Formula	Space group	System	Method	Remark	Result	measured
Mn2Cu2N	P4/mmm	-	LDA	-	enthalpy of formation 0.19 eV per atom	-
Nb4Ir4Ga2BiSb	I-4	-	r2SCANh+SOC	-	calculated smallest direct gap 1.140 eV	-
Sc6SnTe4S	C2/m	-	PBEsol	-	DOS within ~0.4 eV of E_F 0.530 states/eV per atom; Hill-averaged shear modulus G_H 37.41 GPa; E_VRH 95.54 GPa; polycrystalline Poisson's ratio ν (Hill average) 0.277; v_L (polycrystal) 4.668 km s⁻¹; shear sound speed (polycrystalline) 2.593 km s⁻¹	-
Fe2Co2Al	R-3m	-	PET-OMat-S (machine-learned potential)	-	enthalpy of formation -0.24 eV per atom	-
LaSm3N4	Pm-3m	-	HISS	-	magnetization M 1.88 μB per atom	-
Si-III	-	-	PBEsol	without LO-TO splitting	highest Γ-point phonon frequency 457 cm^-1	Si (Fd-3m): highest zone-centre phonon 521 cm⁻¹ (at room temperature, by Raman spectroscopy)
TaNb2Ru8Co	Cm	-1.5% biaxial strain in the (001) plane, other dimensions held	MACE-MPA-0 (machine-learned potential)	-	energy difference ΔE with respect to the unstrained lattice 13.08 meV/atom; mean in-plane stress σ_∥ (positive = tensile) -9.947 GPa	-
InPbSb	R3m	-	PET-OMAD-S (machine-learned potential)	-	elastic stiffness c44 23.51 GPa; polycrystalline Poisson's ratio ν (Hill average) 0.330; v_L (polycrystal) 2.593 km s⁻¹; shear sound speed (polycrystalline) 1.306 km s⁻¹; θ_D from elastic constants 139.5 K	-
Fe3Pt4Al	Pmmm	-	LDA	-	enthalpy of formation -0.38 eV per atom	-
Cs5KBi2	P-6m2	-	SevenNet-0 (machine-learned potential)	-	cell volume per atom 55.8 Å³/atom	-
YbPd3B2	P6/mmm	-	r2SCAN	-	theoretical density 10.46 g/cm³; average nearest-neighbor distance ⟨d_NN⟩ 2.391 Å; length of lattice vector a 5.391 Å; lattice parameter c 3.240 Å; ⟨d_NN⟩ (Pd site, 4-fold coordination) 2.246 Å	-
AgInSe2	R-3m	-	PBEsol	-	cell volume per atom 21.7 Å³/atom	AgInSe2 (I-42d): volume 27.27 Å³/atom (diffraction)
Nb3Co4Ag	P3m1	-	PBEsol	-	cell volume per atom 14.0 Å³/atom	-
Mg4Sc6HfZr	I4/mmm	-	r2SCAN	-	DOS within ~0.4 eV of E_F 0.999 states/eV per atom	-
C46H44N6Se2	P-1	-	rVV10	doubtful	electron effective mass m* 2.83 m₀	-
CsZn2I5	C2	-	r2SCAN	-	⟨d_NN⟩ (Zn site, 4-fold coordination) 2.622 Å	-